Simulation summary

MnCuRbN2 (P-4m2), at p = 1.5 GPa | DFT-PBE | net magnetic moment μ 0.6 μ_B/atom
Fe3Ga (I4/mmm) | DFT-PBEsol (remark: not the ground state) | density ρ 8.643 g/cm^3 | average nearest-neighbor distance ⟨d_NN⟩ 2.468 Å | lattice parameter a 3.490 Å | cell length c 7.483 Å | average nearest-neighbor distance at the 12-coordinate Fe site 2.528 Å
ZrBaO2Cl2 (P4mm), at p = 4 GPa | HSE06@PBE | theoretical direct band gap 3.858 eV
C2Si3 (Cm), under uniaxial strain of -1.2% in the [100] direction | DFT-PBEsol | lattice parameter a 16.89 Å | cell length b 3.145 Å | cell length c 4.625 Å | density ρ 3.033 g/cm^3 | average nearest-neighbor distance ⟨d_NN⟩ 1.830 Å | shortest C nearest-neighbour distance 1.567 Å
GeSi2N4 (Pm), at 6 GPa | PET-OMAD-S (machine-learned potential) | volume per atom 11 Å^3/atom
Ga6AsSb5 (Cm), under biaxial strain of +0.5% in the (001) plane | DFT (r2SCAN) (remark: doubtful: the gap is so narrow that the bands may be crossed or inverted) | theoretical direct band gap 0.093 eV
NiPtCo2Ge8 (C2/m), biaxially strained by +1.6% in the (001) plane, cell otherwise fixed | PET-OMat-S (machine-learned potential) | strain energy per atom 6.028 meV atom⁻¹ | mean in-plane stress (negative in compression) 3.654 GPa
SrSnBi2 (I4/mmm) | DFT-PBE | heat of formation -0.4 eV atom⁻¹
Ge2STe (Pm) | hybrid DFT (HSE06) (remark: doubtful: the step to a band edge, which was taken from another method's bands, may not hold here) | theoretical band-gap energy 0.3 eV
Nd3MnAlS7 (P63) | DFT-PBE | heat of formation -1.9 eV atom⁻¹
Ta2O5 (Cmmm) | SCAN | theoretical direct band gap 3.214 eV; vs observed: Ta2O5 (Amm2): band gap = 4.0 eV (powder, diffuse reflectance)
SnSi6C3 (Cm), at 9 GPa | DFT-PBEsol | lattice parameter a 12.42 Å | cell length b 2.789 Å | cell length c 8.892 Å | density ρ 4.172 g/cm^3 | average nearest-neighbor distance ⟨d_NN⟩ 1.897 Å | shortest C nearest-neighbour distance 1.625 Å